DFT-PBE gives O<sub>7</sub>Ru<sub>2</sub>Sr<sub>3</sub> [I4/mmm] (-1.5% biaxial strain in the (100) plane) a magnetic moment of 0.32 μB/atom.
DFT-PBE gives CdCe<sub>2</sub>PbPt<sub>2</sub> [Cm] (+1.5% biaxial strain in the (001) plane) a magnetic moment of 0.23 μB/atom.
AM05 predicts that CoCu3 [R-3m] has a magnetic moment of 0.36 μB/atom.
DFT-r2SCAN predicts that BiFeO<sub>6</sub>PbSr [F-43m] (remark: not the ground state) has a magnetic moment of 0.49 μB/atom.
DFT-PBE gives η-Fe<sub>5</sub>Si<sub>3</sub> (+2% biaxial strain in the (0001) plane) a magnetic moment of 1.04 μB/atom. In the lab, unstrained Fe5Si3 (D8_8 (Mn5Si3 type), P63/mcm) shows a saturation moment per atom of 0.606 μB (0 K).
optB88-vdW predicts that CuF2 [Pbca] has a magnetic moment of 0.00 μB/atom.
DFT-PBEsol predicts that CrMnTe2 [P-3m1] has a magnetic moment of 1.76 μB/atom.
DFT-r2SCAN gives FeRu<sub>2</sub>V [Fm-3m] (on the lattice of Ru2FeSn) a magnetic moment of 1.18 μB/atom.
DFT-PBEsol gives CoCu [P-6m2] a magnetic moment of 0.82 μB/atom.
DFT-r2SCAN gives Ba2CaMn3O6 [Fmmm] a magnetic moment of 0.00 μB/atom.
DFT-PBE predicts that TiFeH2 [Cmmm] (started as Cmmm) has a magnetic moment of 0.10 μB/atom.
DFT-PBEsol predicts that AlCo<sub>2</sub>Ni [I4/mmm] has a magnetic moment of 0.69 μB/atom.
DFT (LDA) gives MnSiF6 [P4/mmm] (on the lattice of MgSiF6) a magnetic moment of 0.57 μB/atom.
DFT-PBEsol gives B2 CoSi a magnetic moment of 0.25 μB/atom.
DFT-r2SCAN predicts that LaSe<sub>2</sub>Te<sub>2</sub>V [P-6m2] has a magnetic moment of 0.34 μB/atom.
DFT-PBE predicts that GaGeMn [P4/nmm] (+1% biaxial strain in the (100) plane, other dimensions held) has a magnetic moment of 0.69 μB/atom. When unstrained GaGeMn (Cu2Sb type, P4/nmm) is measured, the saturation moment per atom is 0.553 μB.
LAK gives ordered Zr<sub>0.5</sub>Ti<sub>0.5</sub>N [P-6m2] a magnetic moment of 0.17 μB/atom.
optB88-vdW predicts that As<sub>2</sub>MnNiSr [I-4m2] has a magnetic moment of 0.59 μB/atom.
DFT-PBE predicts that CoMnNi<sub>3</sub>Pt<sub>3</sub> [Pmm2] has a magnetic moment of 1.10 μB/atom.
rSCAN predicts that La<sub>2</sub>O<sub>6</sub>RuV [P4/mmm] (remark: doubtful) has a magnetic moment of 0.10 μB/atom.
DFT-PBEsol gives MnN [Fm-3m] a magnetic moment of 1.39 μB/atom.
DFT-PBEsol gives AsCrNi [P-62m] a magnetic moment of 0.94 μB/atom. In experiments on it, the net moment is 0.37 μB/atom (at 4.2 K, from magnetisation, by an Arrott plot, on a polycrystal).
DFT-PBE predicts that beta-Co has a magnetic moment of 1.67 μB/atom. In experiments on it, the saturation moment per atom is 1.7 μB (close-packed cubic).
DFT-PBE gives AuCoFe<sub>2</sub> [P4/mmm] (-1.5% biaxial strain in the (110) plane) a magnetic moment of 1.80 μB/atom.
DFT-PBE gives FeO<sub>3</sub>Pt [Cmcm] (at 4 GPa) a magnetic moment of 0.80 μB/atom.
DFT (LDA) gives FePd [Pm-3m] (remark: not the ground state) a magnetic moment of 1.66 μB/atom. Measurements on Fe0.5Pd0.5 (alloy, Fm-3m) find a saturation moment per atom of 1.586 μB.
DFT-HSE06 predicts that Se<sub>5</sub>TaV [I4mm] has a magnetic moment of 0.15 μB/atom.
DFT-PBE gives IrLaO<sub>6</sub>Sr<sub>2</sub> [R-3] (on the lattice of Ba2LaIrO6) a magnetic moment of 0.20 μB/atom.
DFT-PBE predicts that AuNi<sub>2</sub> [I4/mmm] has a magnetic moment of 0.33 μB/atom.
SCAN gives Co<sub>2</sub>Fe<sub>2</sub>MnNi<sub>7</sub> [Pmmm] a magnetic moment of 1.47 μB/atom.
DFT-PBEsol gives L10 FeNi [P4/mmm] a magnetic moment of 1.65 μB/atom. As measured, Fe0.5Ni0.5 (alloy, Fm-3m) has a saturation moment per atom of 1.56 μB (single crystal, 300 K, disordered, volume magnetization).
DFT-PBE predicts that D022 Pd<sub>3</sub>V (remark: not the ground state) has a magnetic moment of 0.11 μB/atom.